Computed values

With r²SCAN, we obtain for orthorhombic Ga3InAs2Sb2 (No. 38) (at 8 GPa) a lowest optical phonon frequency at Γ (imaginary shown as negative) of 27.00 1/cm.
Calculations on monoclinic ZnIn2SiN4 (No. 6) with SCAN+rVV10 yield a cell volume per atom of 12.9 Å3/atom.
With GFN1-xTB (tight binding), we obtain for B2NP (I-42d) a c13 of 138.8 GPa, a c33 of 442.6 GPa, a c44 of 242.8 GPa, a Voigt-Reuss-Hill Poisson ratio ν_VRH of 0.171, a Vickers hardness (empirical model) of 30.98 GPa and a longitudinal wave speed cL in a polycrystal of 12.74 km s⁻¹.
With r²SCAN+SOC, we obtain for AgAlSeTe (I212121) a computed VBM–CBM gap of 1.48 eV.
Calculations on tetragonal Zr2TiSi2 (No. 127) with PET-MAD-S 1.6 (machine-learned potential) (remark: without LO-TO splitting) yield a top zone-centre optical mode of 399 1/cm.
With HSE06, we obtain for rhombohedral YInSc2N4 (No. 160) a computed VBM–CBM gap of 1.75 eV.
With r²SCAN, we obtain for L10-ordered MnIr (+0.75% uniaxial strain along [001]) a cell volume per atom of 13.7 Å3/atom. In the lab, unstrained MnIr (P4/mmm) shows a volume of 13.53 Å³/atom (diffraction).
With r²SCAN, we obtain for ZrMoZn4 (F-43m) (-0.5% biaxial strain in the (111) plane) a cell volume per atom of 14.8 Å3/atom.
With HSE06, we obtain for tetragonal MgCsRbBrCl3 (No. 107) (+2% biaxial strain in the (001) plane) a computed VBM–CBM gap of 5.66 eV.
Calculations on trigonal Sn2Ag2LaSr (No. 164) with SevenNet-l3i5 (machine-learned potential) yield a lowest optical phonon frequency at Γ (imaginary shown as negative) of 31.46 1/cm.
With PBEsol, we obtain for tetragonal Ni5Cr (No. 123) a D(E) averaged from about 0.4 eV below to about 0.4 eV above EF of 1.434 states/eV per atom, a DOS spin polarization near EF of -33.54 % and a largest local magnetic moment (spin contribution) of 0.647 μ_B.
With TASK, we obtain for orthorhombic CuSbS (No. 31) a D(E) averaged from about 0.2 eV below to about 0.2 eV above EF of 0.309 states/eV per atom.